Computed values

| Formula | Symmetry | Case | Theory | Remark | Result | observed |
|---|---|---|---|---|---|---|
| tetragonal Ta2WRu | P4/mmm, tetragonal | (110) slab, 4.5 Å thick layer | GGA-PBEsol | - | mean NN distance 2.576 Å; film thickness measured between the outermost atomic centers 2.153 Å; minimum interatomic distance 2.560 Å | - |
| rhombohedral ZrSi5C6 | R3, rhombohedral | neutral carbon vacancy (V(C)) (site 4 of 4), relative to the pure elements, supercell of 24 atoms | GGA-PBEsol | doubtful: it includes the strain energy of another functional's geometry | formation energy E_f 3.73 eV | - |
| ZrGeO4 | I41/a | - | GLLB-SC | - | calculated band-gap energy 6.51 eV | - |
| HfTiO4 | P21/c | - | GGA-PBE | - | heat of formation -3.26 eV atom⁻¹ | HfTiO4 (orthorhombic alpha-PbO2 type, disordered, Pbcn): formation enthalpy -3.513 eV/atom (powder, 298 K, oxide-melt solution calorimetry with tabulated oxide enthalpies) |
| Hf5Sb4 | P63/mcm | Ta substituting for Hf (14-fold site), 1 in 20 | GGA-PBE | - | substitution energy 1.14 eV | - |
| rhombohedral TiZrNTe2 | R3m, rhombohedral | - | LDA | doubtful: it includes the strain energy of another functional's geometry | heat of formation -1.23 eV atom⁻¹ | - |
| Ca2In | Pnma | (010) surface, 10.6 Å film | GGA-PBEsol | - | calculated band-gap energy 0.00 eV | - |
| Lu3ScS4 | Pm-3m | neutral Sc vacancy, 32-atom cell, from the pure elements | PW91 | doubtful: it includes the strain energy of another functional's geometry | formation energy E_f 0.28 eV | - |
| monoclinic PtPdSe4 | P2_1/c, monoclinic | copper on the palladium site (Cu(Pd)), 1-in-4 replacement | GGA-PBEsol | doubtful: it includes the strain energy of another functional's geometry | substitution energy 0.80 eV | - |
| B2 NiMn | Pm-3m | (110) surface, 12.2 Å film | GGA-PBEsol | - | E_surf 2.03 J m-2 | - |
| orthorhombic CsCu2I3 | Cmcm, orthorhombic | neutral iodine vacancy (V(I)) (4-fold site), relative to the pure elements, supercell of 24 atoms | LDA | doubtful: it includes the strain energy of another functional's geometry | formation energy E_f 2.85 eV | - |
| IrPtPd2Si4 | Pm | neutral Pd vacancy (next to 2 Pd, 2 Pt and 6 Si), 32-atom cell | GGA-PBEsol | - | DOS within ~0.4 eV of EF 0.234 states/eV per atom | - |
| monoclinic InGa2Al3P5N | Cm, monoclinic | - | GGA-PBEsol | - | mass density 3.640 g/cm³; mean NN distance 2.226 Å; cell parameter a 19.64 Å; lattice parameter b 3.773 Å; cell parameter along the c axis 6.569 Å; conventional-cell β 109.1 ° | - |
| ScBi2SbTe6 | - | gallium on the bismuth site (Ga(Bi)) (site 2 of 2) in a sheet, 1-in-4 replacement | HSEsol | - | calculated widest gap in the density of states around EF 1.215 eV; calculated E_gap (HOMO-LUMO) 1.215 eV | - |
| trigonal MgCd2PAs | P3m1, trigonal | (11-20) slab, 4.2 Å thick layer | HSE06@PBE | - | IP 5.25 eV | - |
| orthorhombic YPb2TaO6 | Amm2, orthorhombic | - | GGA-PBE | - | cell parameter a 8.138 Å; lattice parameter b 6.200 Å; cell parameter along the c axis 6.422 Å | - |
| β-ThNi2P2 | - | (100) slab, 4.1 Å thick layer | MACE-MPA-0 (machine-learned potential) | - | E_surf 1.14 J m-2 | - |
| SiGeO4 | P21 | (100) surface, 4.4 Å film | GGA-PBE | - | IP 8.27 eV | - |
| monoclinic HfSSe | P2/m, monoclinic | freestanding sheet, 3-layer stack | PBE0@PBE | - | IP 6.55 eV | - |
| orthorhombic MnFe2Co | Imm2, orthorhombic | - | PET-OMat-S (machine-learned potential) | - | B0 140 GPa | - |
| monoclinic copper(II) fluoride | - | - | r²SCAN | - | DOS within ~0.2 eV of EF 0.623 states/eV per atom | - |
| orthorhombic Ru3Pt | Imm2, orthorhombic | neutral ruthenium on the platinum site (Ru(Pt)), 36-atom supercell, Ru-rich conditions | MACE-MPA-0 (machine-learned potential) | - | formation energy E_f -0.17 eV | - |
| tetragonal CaMn2Ge2 | I4/mmm, tetragonal | (100) slab, 3.9 Å thick layer | CHGNet 0.3.0 (machine-learned potential) | - | E_surf 0.91 J m-2 | - |
| monoclinic Ta6Mo | C2/m, monoclinic | (001) slab, 7.2 Å thick layer | GGA-PBEsol | - | DOS within ~0.2 eV of EF 1.062 states/eV per atom | - |
| cubic BeCo2Si | Fm-3m, cubic | (110) slab, 3.8 Å thick layer | MACE-MPA-0 (machine-learned potential) | - | E_surf 2.33 J m-2 | - |
| monoclinic SnGe3AsS2Cl | Pm, monoclinic | - | rev-vdW-DF2 | - | heat of formation -0.31 eV atom⁻¹ | - |
| Sb6Se4Te5 | P1 | neutral Te-on-Se antisite (site 2 of 4), 30-atom cell | PBE+D3(BJ) | - | average outward movement of the atoms coordinating the defect site 0.093 Å; max. displacement of host atoms 0.136 Å | - |
| TiSi2O6 | C222 | Yb substituting for Ti, 1 in 4 | GGA-PBEsol | - | net spin magnetic moment per cell 2 Bohr magnetons; largest local magnetic moment (spin contribution) 0.958 Bohr magnetons | - |
| CuCrF4 | Cmmm | - | SevenNet-l3i5 (machine-learned potential) | - | shear modulus (VRH average) 12.02 GPa; E_VRH 33.54 GPa | - |
| orthorhombic Ti2CuAl | Pmmm, orthorhombic | - | r²SCAN | - | DOS within ~0.4 eV of EF 0.863 states/eV per atom | - |
| monoclinic Hg2P3Cl | C2/c, monoclinic | (001) slab, 3.7 Å thick layer | GGA-PBE | doubtful: it includes the strain energy of another functional's geometry | E_surf 0.38 J m-2 | - |
| BiSbTe3 | - | chlorine on the tellurium site (Cl(Te)) (next to 2 Bi and 1 Sb) in a sheet, 1-in-12 replacement | GGA-PBE | - | cell parameter a 4.342 Å; lattice parameter b 7.741 Å; thickness between the outermost atoms 7.418 Å; average distance from the impurity site to the 3 nearest atoms 2.995 Å; areal strain based on area per atom 1.618 % | - |